Simulation summary

We ran SevenNet-l3i5 (machine-learned potential) on In5AlP4Sb2 (P3m1) and found that its average volume per atom is 28.5 Å³ per atom.
When PtPdFe2Te8 (C2/m) is calculated with LDA, the magnetic moment is 0.11 μ_B/atom.
We ran vdW-DF2 on ZrNAt (Pmmn) and found that its bulk elastic modulus is 33 GPa.
When Ga3PAs2 (P-3m1) is calculated with r²SCAN, the average volume per atom is 18.2 Å³ per atom.
We ran GGA-PBEsol on SnIn2Cu4Sb (Pm) and found that its E_f is 0.03 eV atom⁻¹.
We ran SevenNet-0 (machine-learned potential) on Sn2Sc2O7 (C2/m) and found that its VRH shear modulus G is 36.69 GPa, its Young's modulus (Voigt–Reuss–Hill average) is 99.11 GPa, its Voigt-Reuss-Hill Poisson ratio ν_VRH is 0.351, its longitudinal sound speed in the polycrystalline material is 5.990 km/s, its transverse acoustic velocity v_T in polycrystalline form is 2.873 km/s and its Debye temperature from elastic constants is 390.7 K.
When Cu3SbSe4 (I-42m) is calculated with BLYP, the N(E) within ~0.2 eV of E_F is 0.309 states/eV per atom.
We ran r2SCAN+SOC on Co6W7 (R-3m) (+2.4% equibiaxial strain in (10-10)) and found that its N(E) within ~0.4 eV of E_F is 0.865 states/eV per atom.
We ran r²SCAN on WNb (I4_1/amd) and found that its a-axis lattice constant is 4.557 angstrom, its c is 6.455 angstrom, its density ρ is 13.71 g/cm^3 and its mean nearest-neighbour distance is 2.792 angstrom.
We ran LDA on FeCs3O4 (I4/mmm) and found that its magnetic moment is 0.60 μ_B/atom.
When Pt2CoTi3Si3 (P3m1) (+1% equibiaxial strain in (0001)) is calculated with PET-OMAD-S (machine-learned potential), the strain-induced change in total energy is 1.623 meV atom⁻¹ and the average of the two in-plane principal stresses (tension taken as positive) is 1.684 GPa.
When La5Ge4 (C2/m) is calculated with GGA-PBEsol, the average volume per atom is 26.9 Å³ per atom. Measurements on La5Ge4 (Pnma) find a volume of 28.46 Å³/atom (diffraction).